When Na3VB6O13 (P212121) is calculated with HSEsol, the length of lattice vector a is 7.631 Å, the b-axis length is 10.154 Å and the length of lattice vector c is 12.493 Å. Experiment gives it a = 7.736, b = 10.188, c = 12.57 Å (273 K, diffraction, on the paper's own axes).
We ran HSE on Ru₂USi₂ (I4/mmm) and found that its length of lattice vector a is 4.156 Å and its length of lattice vector c is 9.517 Å. Experiment gives it a = 4.129, c = 9.575 Å (diffraction).
We ran HSEsol on MoI2 (Cmce) and found that its length of lattice vector a is 16.454 Å, its b-axis length is 12.561 Å and its length of lattice vector c is 12.549 Å. In experiments on MoI2 (Cmce), a = 15.803, b = 12.562, c = 12.562 Å (diffraction, on the paper's own axes).
When wurtzite indium(III) nitride is calculated with GGA-PBE, the length of lattice vector a is 3.580 Å and the length of lattice vector c is 5.786 Å. As measured, InN (P63mc) has a = 3.545, c = 5.703 Å (wurtzite, 298 K).
When AlNiY (P6̄2m) is calculated with vdW-DF3-opt2, the length of lattice vector a is 6.909 Å and the length of lattice vector c is 3.894 Å. In experiments on it, a = 7.039 Å (single crystal, single-crystal X-ray diffraction).
When lithium metasilicate (Li₂SiO₃) (Cmc2₁) is calculated with LAK, the length of lattice vector a is 9.355 Å, the b-axis length is 5.379 Å and the length of lattice vector c is 4.687 Å. Experimentally, it has a = 9.36, b = 5.395, c = 4.675 Å (diffraction, on the paper's own axes).
When rhodium sesquioxide (Rh₂O₃) (R3̄c) is calculated with BEEF-vdW, the length of lattice vector a is 5.217 Å and the length of lattice vector c is 14.088 Å. Measurements on it find a = 5.11, c = 13.82 Å (corundum type).
We ran MS2 on Zr₅Ge₃ (P6₃/mcm) and found that its length of lattice vector a is 8.037 Å and its length of lattice vector c is 5.582 Å. In experiments on it, a = 8.01 Å (D8_8).